Calculations on In2BiSe4 (space group P4/nnc, #126) with PBEsol yield a hole effective mass (harmonic mean over directions) of 0.650 m₀.

With HSE06, we obtain for cubic ZrO2 (space group Fm-3m) a calculated VBM–CBM gap of 5.09 eV. Measurements on it find a band gap of 5.8 eV (cubic fluorite, indirect).

With RPBE, we obtain for Ti6GaAs (space group P-6m2, #187) (ε_biax = -1% in the (0001) plane) a density of states within about 0.2 eV of the Fermi energy of 0.890 states/eV per atom.

With PBE+D3(BJ), we obtain for ordered RuCl0.5Br2.5 (space group Amm2, #38) (under uniaxial strain of -1.5% in the [100] direction, other dimensions fixed) a ⟨dNN⟩ of 2.446 Å, a d_min(Br–first shell) of 2.483 Å and a longest center-to-vertex distance in the Br coordination polyhedron of 2.496 Å.

Calculations on ordered Sn0.75Si0.25O2 (space group Cmmm, #65) with BLYP yield a hole effective mass (harmonic mean over directions) of 1.616 m₀.

With PBEsol, we obtain for LaHfCoAu (space group Amm2, #38) a V/N of 20.3 Å³ per atom.

With PBE, we obtain for KMgSb (space group P4/nmm) (-4.5% biaxial strain in the (110) plane) an electron band mass of 0.28 m₀.

Calculations on Ca2TiNbO6 (space group P4/mmm, #123) with PBE yield a density of states within about 0.2 eV of the Fermi energy of 0.201 states/eV per atom.

With PBEsol, we obtain for Mg2Bi (space group P6/mmm, #191) a lowest q = 0 optical phonon frequency ν_opt (minus sign if imaginary) of -94.55 cm-1.

With PBE, we obtain for IrRhCu6 (space group P-6m2, #187) a V/N of 12.7 Å³ per atom.

With PBEsol, we obtain for SnIn (space group C2/m, #12) a ρ_calc of 7.430 g/cm³, a ⟨dNN⟩ of 3.289 Å, a unit cell dimension a of 5.788 Å, a b of 3.369 Å, a unit cell dimension c of 5.650 Å and a ∠(a, c) of the conventional cell of 108.7 degrees.

With PBEsol, we obtain for ordered CuIn0.5Al0.5O2 (space group C2/m, #12) an E_form of -1.60 eV/atom.

Calculations on yttrium niobate (space group Cmmm, #65) (under an applied pressure of 12 GPa) with r2SCAN yield an electron band mass of 0.83 m₀.

Calculations on HfWO5 (space group C2/m, #12) (Cm-type order, 86% pairs of dissimilar atoms) with PBE yield a V/N of 14.2 Å³ per atom.

With rSCAN, we obtain for ordered Ga1.5Al0.5O3 (space group Cm, #8) (+1.5% shear deformation between [100] and [010]) a calculated minimum direct band gap of 3.100 eV. Measurements on Ga1.5Al0.5O3 (alloy, monoclinic beta, C2/m) find a band gap of 5.15 eV (film, XPS energy loss onset).

With PBE, we obtain for ordered Mg0.5Cd0.5MnO2 (space group Pm, #6) a V/N of 14.2 Å³ per atom.

Calculations on an atomically thin sheet of HfSnSeS3 (uniaxial Δa/a0 = +1%, with a the shortest lattice vector) with PBEsol yield a unit cell dimension a of 7.325 Å, a b of 12.76 Å, a ⟨dNN⟩ of 2.568 Å, a vertical height h between the lowest and highest atoms of 3.281 Å, a d_min(Se–first shell) of 2.666 Å and a longest center-to-vertex distance in the Se coordination polyhedron of 2.713 Å.

Calculations on ordered W0.5Mo0.5O3 (space group P4mm, #99) (under uniaxial strain of +1.6% in the [100] direction, other dimensions fixed) with MACE-MPA-0 (machine-learned potential) yield a lowest q = 0 optical phonon frequency ν_opt (minus sign if imaginary) of -158.0 cm-1.

With PBE, we obtain for CoPt2Ni (space group Pmm2, #25) a density of states within about 0.2 eV of the Fermi energy of 1.158 states/eV per atom, a mean magnitude of the group velocity on the Fermi surface of 2.845 10⁵ m/s, a spin polarization P close to the Fermi level of -62.42 %, a maximum site-projected spin moment of 1.932 Bohr magnetons, a direction-averaged Drude plasma frequency of 5.694 eV and a mean ρ0 × λ over crystal directions of 7.209 10⁻¹⁶ Ω m².

Calculations on WReO6 (space group P4/mmm, #123) (ε_biax = -1.5% in the (110) plane) with PBEsol yield a density of states within about 0.2 eV of the Fermi energy of 0.163 states/eV per atom.

With PBE, we obtain for ordered In0.5Ga0.5AlSe3 (space group Cm, #8) an electron band mass of 0.17 m₀.

With HSE06@PBE, we obtain for CdI2-type magnesium iodide (+2.25% shear deformation between [1-100] and [11-20]) a calculated minimum direct band gap of 4.714 eV.

With PBEsol, we obtain for HfSnO4 (space group R-3m, #166) (under an applied pressure of 7.5 GPa) (remark: without LO-TO splitting) an ω_max(Γ) of 583 cm-1.

With revPBE, we obtain for Cs2PtAuF6 (space group Fm-3m, #225) (remark: doubtful: it includes the strain energy of another functional's geometry) an E_form of -1.64 eV/atom.

Calculations on InGaO3 (space group Cm, #8) (uniaxial strain ε = -2.4% along [010]) with r2SCAN yield an electron band mass of 0.21 m₀.

Calculations on KNbS3 (space group R3m, #160) with PBE yield an elastic stiffness constant C44 of 2.32 GPa.

Calculations on ScCu2 (space group I4/mmm) with PBEsol yield a density of states within about 0.2 eV of the Fermi energy of 0.395 states/eV per atom and a mean magnitude of the group velocity on the Fermi surface of 5.056 10⁵ m/s.

With WC, we obtain for PtZnO2 (space group P4/nmm) a calculated VBM–CBM gap of 0.74 eV.

Calculations on MgMnSe2 (space group P-4m2, #115) (under an applied pressure of 0.5 GPa) with PBE yield a ΔV/V of -1.052 %.

Calculations on ZnTiIr2 (space group Fm-3m) (-0.8% biaxial strain in the (111) plane) with PET-OMAD-S (machine-learned potential) yield a V/N of 13.7 Å³ per atom.

With HSE06, we obtain for InBiSb2 (space group P-4m2, #115) (lattice fixed to that of InAuSb2) a calculated VBM–CBM gap of 0.00 eV.

Calculations on BaCaNI (space group Pmm2, #25) (under an applied pressure of 1 GPa) with PBEsol yield a V/N of 31.5 Å³ per atom.